Computed values

crystal; symmetry; system; theory; result; experimental value
perovskite LaScO3; -; -; PBEsol; "wavenumber of the lowest-lying optical phonon at the Brillouin zone centre (negative if imaginary) 90.20 cm^-1; mean electronic dielectric constant ε∞ 5.077; zero-frequency electronic refractive index (directional average) 2.253"; LaScO3 (Pnma): refractive index = 2.11 (film, ellipsometry at 400 nm)
YNbO4; I41/amd; same cell size and shape as YVO4; r²SCAN; "wavenumber of the lowest-lying optical phonon at the Brillouin zone centre (negative if imaginary) -90.69 cm^-1; mean electronic dielectric constant ε∞ 3.885; zero-frequency electronic refractive index (directional average) 1.971; birefringence Δn (ne − no) 0.133"; -